Au3Co3Sn2 (#115) / r²SCAN (remark: doubtful) / heat of formation 0.2 eV/atom
Sr2GaTe4 (P21/m) / PET-OMAD-S (machine-learned potential) (remark: without LO-TO splitting) / highest optical phonon frequency at Γ 227 1/cm
AuGa2PdZr2 (#164), P-3m1 order with 25% unlike pairs / r²SCAN / DOS near EF (about ±0.4 eV) 0.507 states/eV per atom
LiPtVZn (#216) / PET-OMat-S+D3(BJ) (machine-learned potential) / longitudinal wave speed cL in a polycrystal 5.014 km s⁻¹ / polycrystalline transverse sound velocity 2.535 km s⁻¹ / elastic Debye temperature θD 359.8 K
BaCu4P2 (R-3m), -3% biaxial strain in the (0001) plane / PBEsol / DOS near EF (about ±0.2 eV) 0.322 states/eV per atom / strain-induced change in total energy 21.60 meV/atom / mean in-plane normal stress in the tension-positive convention -7.177 GPa
CrSi6V2 (#21) / WC / DOS near EF (about ±0.2 eV) 0.572 states/eV per atom
ordered In0.75Ga0.25S (#8), -2% biaxial strain in the (100) plane / r²SCAN+D3(BJ) / hole conductivity effective mass (directional harmonic mean) 0.409 m_0 / strain-induced change in total energy 7.341 meV/atom / mean in-plane normal stress in the tension-positive convention -2.349 GPa
BiInS3 (#36) / r²SCAN (remark: doubtful: it includes the strain energy of another functional's geometry) / heat of formation -0.6 eV/atom
InSb (#63), +1% biaxial strain in the (100) plane / MS-PBEl / cell volume per atom 29 Å³/atom [expt.: unstrained InSb (F-43m): volume 33.98 Å³/atom (diffraction)]
HfO3Sr (#63), +2% uniaxial strain along [100], other dimensions held / PBEsol / hole conductivity effective mass (directional harmonic mean) 2.368 m_0 / strain-induced change in total energy 2.448 meV/atom / uniaxial stress (tension positive) 2.111 GPa
B2CdO4 (#87) / PBEsol / cell volume per atom 10 Å³/atom
AgBr5ClCs2Sn (#107) / PBEsol / bulk modulus B0 29 GPa
Cl6In2Zr (#162), at 4.5 GPa / HSE06 / computed bandgap 2.0 eV
CoNiPdSi6 (#44) / r²SCAN+rVV10 / DOS near EF (about ±0.2 eV) 0.140 states/eV per atom
inverse Heusler CoFe2Ge, -2% biaxial strain in the (110) plane / PBEsol / magnetic moment per atom 1.2 μB per atom [expt.: unstrained CoFe2Ge (F-43m): saturation moment per atom 1.25 μB (polycrystal, 5 K, SQUID magnetometry at 5 T)]
As2In6NP3 (#6) / PBEsol / heat of formation -0.1 eV/atom